Q: What does DFT (r2SCAN) give for monoclinic Sc4Pt3Cu in Pm, #6?
A: The volume is 18.4 Å³/atom.

Task: estimate the r²SCAN+rVV10 result for Li2Ho2Zn15 in R-3m.
Answer: volume 15.2 Å³/atom

Task: estimate the hybrid DFT (HSE06) result for chalcopyrite silver gallium telluride.
Answer: volume 30.9 Å³/atom
In experiments on AgGaTe2 (I-42d), the volume is 29.51 Å³/atom (diffraction).

Task: estimate the DFT (r2SCAN) result for CsNaTe in P4/nmm.
Answer: volume 40.7 Å³/atom